[r²SCAN] Hf4VMo3Ga4 in I-42m: density = 10.74 g/cm³, mean distance to the nearest neighbour = 2.675 Å, lattice constant a = 5.280 Å, lattice constant c = 14.78 Å, mean distance from V to its 8 nearest neighbours = 2.642 Å, mean distance from Mo to its 8 nearest neighbours = 2.660 Å
[r²SCAN] LiSeTeY in No. 156: density = 4.427 g/cm³, mean distance to the nearest neighbour = 2.663 Å, lattice constant a = 4.289 Å, lattice constant c = 7.121 Å, mean distance from the Y site to its 6 nearest neighbours = 2.986 Å
[r²SCAN] TlCdAsCl6 in P312: density = 3.700 g/cm³, mean distance to the nearest neighbour = 2.605 Å, lattice constant a = 6.673 Å, lattice constant c = 7.034 Å, mean distance from the As site to its 6 nearest neighbours = 2.515 Å
[r²SCAN] LaScCu2 in P4/mmm: density = 6.417 g/cm³, mean distance to the nearest neighbour = 2.870 Å, lattice constant a = 3.354 Å, lattice constant c = 7.154 Å, mean distance from the Cu site to its 13 nearest neighbours = 3.085 Å
[HSE] ordered Sc₀.₇₅Al₀.₂₅N in No. 139: density = 4.253 g/cm³, mean distance to the nearest neighbour = 2.147 Å, lattice constant a = 4.420 Å, lattice constant c = 8.710 Å, mean distance from the Al site to its 6 nearest neighbours = 2.168 Å
[r²SCAN+D3(BJ)] Hf₂I₆O₃Th in No. 8: density = 7.557 g/cm³, mean distance to the nearest neighbour = 2.607 Å, lattice constant a = 6.592 Å, lattice constant b = 11.42 Å, lattice constant c = 8.453 Å, β of the conventional cell = 105.1 °
[r²SCAN] SrCaSn2TeS3 in Pm: density = 4.247 g/cm³, mean distance to the nearest neighbour = 2.760 Å, lattice constant a = 7.520 Å, lattice constant b = 4.199 Å, lattice constant c = 7.679 Å, β of the conventional cell = 108.3 °
[HSE] Ag4TiS4 in I-42m: density = 4.984 g/cm³, mean distance to the nearest neighbour = 2.419 Å, lattice constant a = 6.048 Å, lattice constant c = 11.07 Å, mean distance from S to its 5 nearest neighbours = 2.521 Å
[r²SCAN] PbZrO3 in P21/m: density = 8.226 g/cm³, mean distance to the nearest neighbour = 2.124 Å, lattice constant a = 5.631 Å, lattice constant b = 3.485 Å, lattice constant c = 7.171 Å, β of the conventional cell = 96.40 °; vs measured: PbZrO3 (Pbam): density 8.3 g/cm³
[r²SCAN] BaMgPd₂Cd₂ intermetallic in No. 164: density = 6.854 g/cm³, mean distance to the nearest neighbour = 2.912 Å, lattice constant a = 4.680 Å, lattice constant c = 7.655 Å, mean distance from the Cd site to its 7 nearest neighbours = 2.855 Å
[GGA-PBEsol] YScAu₄ intermetallic in No. 12: density = 13.40 g/cm³, mean distance to the nearest neighbour = 2.888 Å, lattice constant a = 9.501 Å, lattice constant b = 3.593 Å, lattice constant c = 7.213 Å, β of the conventional cell = 111.9 °
[r²SCAN] calcium aluminum carbide (CaAl₂C₂) in No. 164: density = 3.025 g/cm³, mean distance to the nearest neighbour = 2.182 Å, lattice constant a = 3.461 Å, lattice constant c = 6.249 Å, mean distance from the Ca site to its 18 nearest neighbours = 3.062 Å
[r²SCAN] BaHgO2 in P63/mmc: density = 6.442 g/cm³, mean distance to the nearest neighbour = 2.148 Å, lattice constant a = 4.125 Å, lattice constant c = 12.94 Å, mean distance from the Ba site to its 6 nearest neighbours = 2.700 Å
[r²SCAN] Mg₄OTe₇ in No. 146: density = 5.151 g/cm³, mean distance to the nearest neighbour = 2.507 Å, lattice constant a = 9.779 Å, lattice constant c = 11.76 Å, mean distance from O to its nearest neighbour = 2.071 Å, mean distance from Te to its nearest neighbour = 2.697 Å
[r²SCAN] LiPd2Si in Fm-3m: density = 7.997 g/cm³, mean distance to the nearest neighbour = 2.557 Å, lattice constant a = 5.905 Å, mean distance from the Pd site to its 8 nearest neighbours = 2.557 Å; vs measured: a = 5.906 Å (Heusler L21, 300 K, powder XRD)
[r²SCAN] Zr4N in Cmmm: density = 6.419 g/cm³, mean distance to the nearest neighbour = 2.251 Å, lattice constant a = 7.588 Å, lattice constant b = 7.791 Å, lattice constant c = 3.316 Å, mean distance from the Zr site to its first shell of neighbours = 2.256 Å
[r²SCAN] rubidium chromium fluoride (Rb₂CrF₄) in No. 139: density = 4.022 g/cm³, mean distance to the nearest neighbour = 2.264 Å, lattice constant a = 4.291 Å, lattice constant c = 13.41 Å, mean distance from the F site to its first shell of neighbours = 2.094 Å
[r²SCAN+rVV10] Al₃BN₃Sb in No. 156: density = 3.934 g/cm³, mean distance to the nearest neighbour = 1.868 Å, lattice constant a = 3.100 Å, lattice constant c = 12.96 Å, mean distance from the B site to its first shell of neighbours = 1.438 Å
[r²SCAN] Ag₆Se₆Te in No. 166: density = 6.649 g/cm³, mean distance to the nearest neighbour = 2.570 Å, lattice constant a = 12.10 Å, lattice constant c = 7.376 Å, mean distance from the Se site to its 3 nearest neighbours = 2.639 Å
[r²SCAN] Cu₂SSeSnTe₂Zn in No. 8: density = 5.646 g/cm³, mean distance to the nearest neighbour = 2.421 Å, lattice constant a = 8.198 Å, lattice constant b = 8.329 Å, lattice constant c = 7.126 Å, β of the conventional cell = 125.0 °
[GGA-PBEsol] TaWSi2 in Amm2: density = 12.00 g/cm³, mean distance to the nearest neighbour = 2.504 Å, lattice constant a = 4.092 Å, lattice constant b = 3.149 Å, lattice constant c = 9.041 Å, mean distance from the Si site to its 12 nearest neighbours = 2.792 Å
[GGA-PBEsol] YTl2InCl6 in R3: density = 4.192 g/cm³, mean distance to the nearest neighbour = 2.775 Å, lattice constant a = 7.665 Å, mean distance from the Y site to its 6 nearest neighbours = 2.629 Å
[GGA-PBEsol] ordered SrZn₂Al₀.₅In₀.₅Si in No. 5: density = 5.315 g/cm³, mean distance to the nearest neighbour = 2.654 Å, lattice constant a = 6.003 Å, lattice constant b = 11.03 Å, lattice constant c = 5.992 Å, β of the conventional cell = 90.67 °
[r²SCAN] ZrTiNb2N4 in Pmmm: density = 7.345 g/cm³, mean distance to the nearest neighbour = 2.169 Å, lattice constant a = 3.122 Å, lattice constant b = 4.425 Å, lattice constant c = 6.235 Å, mean distance from the Nb site to its 6 nearest neighbours = 2.208 Å